{"compound": "LiCuClBr", "space_group": "Pm", "system": "1 + 1 superlattice", "method": "DFT-PBEsol", "incompressibility [GPa]": 36}
{"compound": "InS", "system": "2D form, 2L, θ = 180°, S atop S", "method": "PBE+rVV10L", "ionization energy [eV]": 6.2}
{"compound": "Pt3Sn2TeS", "space_group": "R3m", "method": "DFT-PBEsol", "remark": "doubtful: it relaxed to a cell whose proportions differ from the given one's by over 8%", "ΔHf [eV/atom]": -0.3}
{"compound": "InGaTe2", "system": "sheet, two layers, parallel, Te over a hollow", "method": "PBE0+D3(BJ)-ATM", "remark": "doubtful", "ionization energy [eV]": 5.4}
{"compound": "tetragonal Pb2CSi", "space_group": "P-4m2, #115", "method": "DFT-PBEsol", "calculated bandgap energy [eV]": 0.0}
{"compound": "tetragonal CrW2NbAs2", "space_group": "P4mm, #99", "method": "PET-OMat-S (machine-learned potential)", "volume per atom [Å³/atom]": 16}
{"compound": "orthorhombic PbSnS2", "space_group": "Pmn21, #31", "system": "superlattice with a 2 + 2 repeat", "method": "rev-vdW-DF2", "me* [m_0]": 0.20}
{"compound": "SnS2", "system": "sheet, two layers, parallel, S over Sn", "method": "DFT-HSE06", "ionization energy [eV]": 7.3}
{"compound": "V", "space_group": "Im-3m", "method": "DFT-PBEsol", "a [angstrom]": 2.959, "crystallographic density Dx [g/cm3]": 6.532, "average nearest-neighbor distance [angstrom]": 2.562, "V–neighbour distance averaged over the 8 closest atoms [angstrom]": 2.562, "experiment": "a = 3.028 Å (bcc, calcium-reduced metal), density = 6100 kg/m³, or 6.1 g/cm³ (at STP)"}
{"compound": "monoclinic Ta2ScLaO8", "space_group": "Cm, #8", "method": "SevenNet-l3i5 (machine-learned potential)", "ΔHf [eV/atom]": -3.1}
{"compound": "tetragonal Co2HfGe", "space_group": "P4/mmm, #123", "method": "MACE-MPA-0 (machine-learned potential)", "incompressibility [GPa]": 146}
{"compound": "triclinic PtIrW2Mo2Nb2", "space_group": "P1, #1", "system": "superlattice with a 2 + 2 repeat", "method": "PW91", "electronic DOS in a window of about ±0.4 eV centered on the Fermi energy [states/eV per atom]": 1.039}
{"compound": "tetragonal ordered Zn0.5Cd0.5S", "space_group": "P4/mmm, #123", "system": "superlattice with a 1 + 1 repeat", "method": "DFT-PBE", "volume per atom [Å³/atom]": 19}
{"compound": "Ta2MoWCN", "space_group": "P2/m", "system": "2 + 2 superlattice", "method": "DFT-r2SCAN", "calculated bandgap energy [eV]": 0.0}
{"compound": "orthorhombic ordered InP0.5Sb0.25As0.25", "space_group": "Pmm2, #25", "system": "superlattice with a 1 + 1 repeat", "method": "DFT-PBEsol", "calculated bandgap energy [eV]": 0.0}
{"compound": "bct Sn", "space_group": "I4/mmm, #139", "method": "DFT-PBE", "crystallographic density Dx [g/cm3]": 7.060, "average nearest-neighbor distance [angstrom]": 3.347, "a [angstrom]": 3.555, "unit-cell edge length c [angstrom]": 4.419, "Sn–neighbour distance averaged over the 12 closest atoms [angstrom]": 3.416, "experiment": "a = 3.182, c = 5.831 Å (diffraction); Sn (β (white, tetragonal), I41/amd): density = 7.298 g/cm³"}
{"compound": "monoclinic SnInAg2", "space_group": "P2/m, #10", "system": "superlattice with a 3 + 3 repeat", "method": "DFT-PBEsol", "electronic DOS in a window of about ±0.4 eV centered on the Fermi energy [states/eV per atom]": 0.322}
{"compound": "rhombohedral NiPtFeMn", "space_group": "R3m, #160", "method": "LAK", "remark": "not the ground state", "calculated bandgap energy [eV]": 0.0}
{"compound": "tetragonal Hg2Mn6CN", "space_group": "P4/mmm, #123", "method": "DFT-PBE", "volume per atom [Å³/atom]": 13}
{"compound": "TaSSe", "system": "2D form, two monolayers in the same orientation, selenium above tantalum", "method": "rev-vdW-DF2", "calculated bandgap energy [eV]": 0.0}
{"compound": "Hf3ZrSiCN2", "space_group": "Pm", "system": "1 + 1 superlattice", "method": "DFT-PBE", "volume per atom [Å³/atom]": 14}
{"compound": "Sb2Se2Te", "system": "2D form, two monolayers in the same orientation, selenium above tellurium", "method": "HSE06@PBE", "calculated minimum direct band gap [eV]": 0.800}
{"compound": "NiPdGe2", "space_group": "Pmn21", "system": "2 + 2 superlattice", "method": "DFT-PBE", "volume per atom [Å³/atom]": 15}
{"compound": "ordered In0.5Ga0.5S", "system": "2D form, bilayer, 180° twist, S above a hollow site", "method": "BLYP+D3", "remark": "doubtful", "electron affinity [eV]": 4.4}
{"compound": "tetragonal Ti2LaNaO6", "space_group": "P4/mmm, #123", "method": "DFT-PBEsol", "a [angstrom]": 3.851, "unit-cell edge length c [angstrom]": 7.793, "crystallographic density Dx [g/cm3]": 5.082, "average nearest-neighbor distance [angstrom]": 2.077, "Ti–neighbour distance averaged over the 6 closest atoms [angstrom]": 1.940}
{"compound": "tetragonal SnIn5Cu2", "space_group": "P4mm, #99", "method": "DFT-r2SCAN", "ΔHf [eV/atom]": 0.1}
{"compound": "GeBi2Te4", "system": "2D form, parallel-stacked bilayer, Te on top of Te", "method": "DFT (LDA)", "remark": "doubtful: the smearing may have much effect on the result", "ionization energy [eV]": 4.4}
{"compound": "WSSe", "system": "sheet, two layers, turned 180°, S over a hollow", "method": "PBE+D3(BJ)", "a [angstrom]": 3.220, "average nearest-neighbor distance [angstrom]": 2.454, "thickness t measured between outermost atomic centres [angstrom]": 9.578, "centre-to-centre interlayer spacing [angstrom]": 6.317}
{"compound": "Bi2SSe2", "system": "2D form", "method": "HSE06+D3(BJ)", "electron affinity [eV]": 4.9}
{"compound": "Bi2Te3", "system": "sheet, two layers, parallel, Te over a deeper Te", "method": "PBE+D3(BJ)", "ionization energy [eV]": 5.0}
{"compound": "BaSrPt2As2", "space_group": "P-3m1", "method": "DFT-PBE", "remark": "doubtful: it includes the strain energy of another functional's geometry", "ΔHf [eV/atom]": -1.0}
{"compound": "AlVSe4", "space_group": "P2/m", "method": "DFT (LDA)", "remark": "doubtful: it includes the strain energy of another functional's geometry", "ΔHf [eV/atom]": -0.6}